Crystal; Symmetry; Case; Functional; Result; experimental value
MgSn2Br6(10-10) slab; P-31m, #162; 12.3 Å film; DFT-HSE06; computed band gap 2.9 eV; -
Hf2ZrS3Se3; -; sheet; DFT-PBE; E_vac − E_CBM 5.1 eV; -
ZrSn3O8; Immm, #71; Si incorporated on the Sn sublattice (site 2 of 2), 1 in 6; HSE06@PBE; "computed width of the largest electronic gap close to EF 3.529 eV; computed HOMO-LUMO energy gap ΔEHL 3.529 eV"; -
ZrSn3Se8; P-3m1, #164; two-dimensional crystal, 1 layer; LAK; computed band gap 0.8 eV; -
PbI2 (lead(II) iodide); P42/mnm, #136; (001) surface, 7.1 Å film; DFT-PBE; E_vac − E_CBM 4.1 eV; -
SrTe (strontium telluride); -; film with its surfaces parallel to the (110) planes, about 9 Å thick, with Pb for the outermost Sr; DFT (LDA); computed band gap 0.8 eV; -
TiNiSi2; Pmn21; (100) surface, 7.6 Å film; DFT-PBEsol; E_surf 1.6 J m⁻²; -
NaNbO3 (sodium niobate); R3c, #161; -; PBE0@PBE; computed minimum direct energy gap 5.266 eV; NaNbO3 (Pbcm): smallest direct gap 4.45 eV (295 K, spectroscopic ellipsometry)